NdPt5 (P6/mmm): theory against experiment

### Formation energy
| source | value | notes |
|---|---|---|
| r²SCAN | -0.778 eV/atom | calculated |
| lab | -330 kJ/mol, or -0.57 eV/atom | formation enthalpy, powder, direct synthesis calorimetry |

### Lattice constant a
| source | value | notes |
|---|---|---|
| PBE | 5.415 Å | calculated |
| PBEsol | 5.335 Å | calculated |
| lab | 5.346 Å | diffraction |
| lab | 5.35 Å | quoted from Pearson's handbooks |

### Volume
| source | value | notes |
|---|---|---|
| PET-OMat-S (machine-learned potential) | 18.75 Å³/atom | calculated |
| PBEsol | 17.97 Å³/atom | calculated |
| r²SCAN | 18.41 Å³/atom | calculated |
| SevenNet-l3i5 (machine-learned potential) | 18.87 Å³/atom | calculated |
| PBE | 18.76 Å³/atom | calculated |
| lab | 18.12 Å³/atom | diffraction |

### Lattice constant c
| source | value | notes |
|---|---|---|
| PBE | 4.432 Å | calculated |
| PBEsol | 4.372 Å | calculated |
| lab | 4.39 Å | quoted from Pearson's handbooks |